First-principles data

Crystal  Space group  Case  Theory  Remark  Result  observed
CuAl8  I4/mmm  -1% biaxial strain in the (001) plane  HSEsol  -  theoretical band gap Eg 0.00 eV  -
SrGaP₂O₈  C2/m  -  MACE-MPA-0 (machine-learned potential)  without LO-TO splitting  highest optical phonon frequency at Γ 958 cm^-1  -
Cd2SnZnO4  Imm2  -  DFT-r2SCAN  -  mean atomic volume 16.5 Å³/atom  -
NaIn₃P₂Te₂  P4̄m2  -  SevenNet-l3i5 (machine-learned potential)  -  lowest zone-center optical phonon frequency (negative if imaginary) 32.79 cm^-1  -
InMoIr₂  P4/mmm  -  DFT-HSE06  -  lowest zone-center optical phonon frequency (negative if imaginary) 102.8 cm^-1  -
Sr₂HgGe  P4/mmm  P4/mmm order with 67% unlike pairs  DFT-PBEsol  -  polycrystalline shear modulus in the Voigt-Reuss-Hill approximation 22.80 GPa; isotropic Young's modulus in the Voigt–Reuss–Hill (VRH) scheme 57.01 GPa; Poisson's ratio νH in the Hill approximation 0.250; polycrystalline longitudinal elastic wave velocity vl 3.244 km/s; transverse acoustic velocity vT in polycrystalline form 1.873 km/s; Debye temperature derived from elastic moduli 202.3 K  -
Ag₂CuNTe₄  I4̄  -  DFT-r2SCAN  -  density of states N(E) averaged over approximately EF ± 0.2 eV 0.312 states/eV per atom  -
Ni3Fe2VO8  R-3m  -  DFT-r2SCAN  -  maximum site-projected spin moment 3.920 μ_B  -
Y₄Ru₄Ga  C2/m  on the lattice of Y4Co4Ga  DFT-r2SCAN  -  average nearest-neighbor distance 2.617 Å; average Ru-site bond length (first coordination sphere) 2.735 Å  -
monoclinic benzene (C₆H₆)  P2₁/c  -  PET-OMAD-S+D3(BJ) (machine-learned potential)  -  mean atomic volume 8.8 Å³/atom  volume = 9.30 Å³/atom (298 K, diffraction)
Y₃AlTe₆  R3̄  at 2 GPa  DFT-HSE06  -  theoretical band gap Eg 0.84 eV  -
Mg4SiGe3P2As6  P1  -1.5% uniaxial strain along [001]  DFT-r2SCAN  -  longest As–X distance (X = first-shell neighbor) 2.621 Å; mean ε_trans 0.499 %  -
Al₆Se₅S  P3m1  at 1 GPa  r²SCAN+D3(BJ)  -  theoretical band gap Eg 1.40 eV  -
MnFe3PtCo  Pmm2  -  DFT (LDA)  doubtful  net magnetization 0.69 Bohr magnetons per atom  -
ordered Cs₁.₅K₁.₅H₂F  C2  -  HSE12s  -  theoretical min. direct gap 4.019 eV  -
CaNbB₄  P6/mmm  -  DFT-r2SCAN  -  lowest zone-center optical phonon frequency (negative if imaginary) 207.0 cm^-1  -
Cu₃AgO₄  Fmmm  -  DFT-r2SCAN  -  lattice parameter along the a axis 5.701 Å; b 6.387 Å; length of lattice vector c 10.26 Å; crystallographic density Dx 6.443 g cm⁻³; average nearest-neighbor distance 1.945 Å  -
LiGe₂P₃  Cm  -  DFT (LDA)  -  E_f -0.07 eV per atom  -
MnIr₂Sn₄  R3̄m  on the lattice of MnIr2Al4  DFT-PBEsol  -  average nearest-neighbor distance 2.516 Å; average Sn-site bond length (first coordination sphere) 2.718 Å  -
Ir₇NiGe₄  C2/m  -  SevenNet-l3i5 (machine-learned potential)  -  mean atomic volume 14.5 Å³/atom  -
Pd₅AuSn₃  P6₃/mcm  -  DFT-PBEsol  -  density of states N(E) averaged over approximately EF ± 0.4 eV 0.339 states/eV per atom; polycrystalline shear modulus in the Voigt-Reuss-Hill approximation 42.43 GPa; isotropic Young's modulus in the Voigt–Reuss–Hill (VRH) scheme 116.9 GPa; elastic constant C11 235.1 GPa; elastic constant C12 133.3 GPa; elastic constant C13 113.8 GPa  -
Mg₂GdAg  I4/mmm  at 1.5 GPa  DFT-PBEsol  -  mean atomic volume 20.8 Å³/atom  -
UCo₄Sn  F4̄3m  +1.5% uniaxial strain along [111], other dimensions held  PBEsol+SOC  -  density of states N(E) averaged over approximately EF ± 0.2 eV 1.261 states/eV per atom; strain energy per atom 2.892 meV atom⁻¹; uniaxial stress (tension positive) 4.369 GPa  -
Tl₂GeSe₃  P1̄  -  DFT-r2SCAN  doubtful  electron band mass 0.44 m0  -
CsHgSbCl₆  P312  -  PET-OMat-S (machine-learned potential)  without LO-TO splitting  highest optical phonon frequency at Γ 237 cm^-1  -
Hf2Zr2NbS10  P3m1  +1% biaxial strain in the (0001) plane, other dimensions held  rev-vdW-DF2  -  density of states N(E) averaged over approximately EF ± 0.4 eV 0.219 states/eV per atom; strain energy per atom 2.225 meV atom⁻¹; mean in-plane stress σ∥ (positive = tensile) 1.604 GPa  -
FeSi-type RuGe  -  +1.5% uniaxial strain along [001], other dimensions held  PET-OMat-S (machine-learned potential)  -  strain energy per atom 2.315 meV atom⁻¹; uniaxial stress (tension positive) 3.275 GPa  -
carbon ditelluride  Ibam  started as Ibam  r²SCAN+rVV10  -  mean atomic volume 33.3 Å³/atom  -
BiSeBr  P21/m  -  DD-RSH-CAM  -  theoretical band gap Eg 2.01 eV  BiSeBr (Pnma): optical gap = 1.5 eV (light polarised E parallel to c)
InGa5AsSb5  P3m1  on the lattice of InAl5AsSb5  DFT-HSE06  -  theoretical min. direct gap 0.490 eV  -
FeSbSe  P2₁/c  -1.2% biaxial strain in the (001) plane  DFT-r2SCAN  -  longest Fe–X distance (X = first-shell neighbor) 2.808 Å; ε⊥ (normal to the (001) plane) 0.488 %  -
MoPd₄  I4/m  +3% biaxial strain in the (001) plane  DFT-r2SCAN  -  ε⊥ (normal to the (001) plane) -3.770 %  -